DFT results

formula & space group & case & experimental value & method & result \\
\hline
Li2AuF5 & I4/mcm & - & - & DFT (r2SCAN) & formation energy per atom -2.15 eV atom⁻¹ \\
SnIn$_3$Ni$_2$ & Fmm2, orthorhombic & - & - & DFT (r2SCAN) & formation energy per atom -0.12 eV atom⁻¹ \\
ZrNCl & R-3m & gap: HSE06, wavelength: 589, thickness: 500 & electronic permittivity = 5 (in the basal plane, optical reflectivity) & r2SCAN+rVV10 with independent particles and HSE06's gap & polarization-dependent absorption edge shift 0.25 eV; linear absorption coefficient at a wavelength of 589 nm 0.00 per μm; photovoltaic efficiency limit for an absorber thickness of 500 nm 0.7 %; electronic contribution to the relative permittivity at the independent-particle level 5.33; Abbe's number 21.0 \\
AcCs$_3$I$_6$ & P2$_1$/c, monoclinic & - & - & DFT (PBE) & ρ 3.85 g cm⁻³; energy above the lowest-energy combination of other phases -17 meV/atom; cohesive energy 2.97 eV atom⁻¹ \\
AlFeZn$_3$O$_6$ & R3m, rhombohedral & - & - & r2SCAN+U & volume 11.0 Å^3/atom \\
TlKF$_4$ & I4$_1$/a, tetragonal & - & - & DFT (PBE) & formation energy per atom -2.14 eV atom⁻¹ \\
RbZn2(BO3)F2 & R32 & - & - & r2SCAN+rVV10 & total magnetic moment per atom 0.00 Bohr magnetons per atom \\
K4IrO4 & C2/m & - & - & DFT (r2SCAN) & theoretical minimum direct band gap 1.03 eV \\
KF$_3$ & R$\bar{3}$m, rhombohedral & - & - & DFT (r2SCAN) & electronic dielectric permittivity ε$_{el}$ (r2SCAN meta-GGA) 2.01 \\
Cu$_5$BSe$_4$ & I$\bar{4}$2m, tetragonal & - & - & DFT (r2SCAN) & ρ 6.47 g cm⁻³; energy above the lowest-energy combination of other phases 164 meV/atom; cohesive energy 3.61 eV atom⁻¹ \\
Fe$_3$Ba$_2$O$_6$Te & I4/mmm, tetragonal & - & - & DFT (r2SCAN) & ρ 4.36 g cm⁻³; energy above the lowest-energy combination of other phases -24 meV/atom; cohesive energy 5.20 eV atom⁻¹ \\
Ca2Zr3O8 & Pm & - & - & an optimally tuned hybrid (PBE-based) & tuned fraction of short-range exact exchange 25.6 %; mean-square spread of the Wannier orbital chosen for optimal tuning 1.11 Å² \\
Fe5Pt3 & Cmmm & - & - & DFT (r2SCAN) & shear elastic modulus 57 GPa; Young modulus 155 GPa \\
Li2FeF5 & C2/c & - & - & r2SCAN+U & ρ 3.27 g cm⁻³; energy above the lowest-energy combination of other phases -2 meV/atom \\
OsTiSi & P$\bar{6}$2m, hexagonal & - & - & DFT (r2SCAN) & volume 14.3 Å^3/atom \\
PbSrTe$_2$ & R$\bar{3}$m, rhombohedral & - & - & rev-vdW-DF2 & formation energy per atom -1.07 eV atom⁻¹ \\